Computed values

Task: estimate the LDA result for a thin film exposing the (10-10) face of Pd3PtTe4 (thickness ~7 Å, S replacing the outermost Te atoms).
Answer: workfunction 5.67 eV

Task: estimate the PBEsol result for the neutral N vacancy in a sheet of HfNBr (24-atom supercell) (remark: doubtful).
Answer: workfunction 3.85 eV

Q: What does rev-vdW-DF2 give for a nanosheet of Ta2Te [P4/nmm] (1 monolayer)?
A: The workfunction is 4.08 eV.

Task: estimate the PBEsol result for the (100) gamma-P3N5 surface [Imm2] (6.5-Å-thick slab).
Answer: workfunction 6.54 eV

Task: estimate the PBEsol result for the (001) Fe surface [Fm-3m] (6.8-Å-thick slab) (remark: doubtful).
Answer: workfunction 5.04 eV
In the lab, Fe (Im-3m) shows a work function of 4.67 eV ((001) face).

Q: What does PBEsol give for the (100) OsS2 surface [Pnnm] (4.5-Å-thick slab)?
A: The workfunction is 5.04 eV.

Task: estimate the r2SCAN result for the (010) InSn surface [Cmme] (4.6-Å-thick slab).
Answer: workfunction 4.15 eV

Q: What does LDA give for a nanosheet of TaMoSe4 [Cm] (1 monolayer)?
A: The workfunction is 5.71 eV.

Task: estimate the optB88-vdW result for the (110) TiTaC2 surface [P4/mmm] (13.3-Å-thick slab).
Answer: workfunction 4.16 eV

Q: What does PBEsol give for the (100) RuIr6 surface [C2/m] (12.7-Å-thick slab)?
A: The workfunction is 5.21 eV.

Task: estimate the PBEsol result for the (110) half-Heusler YAuSn surface (11.7-Å-thick slab).
Answer: workfunction 3.97 eV

Task: estimate the LDA result for I on the S site in a sheet of Al4Te2SeS (1 of 4 replaced) (remark: doubtful).
Answer: workfunction 4.01 eV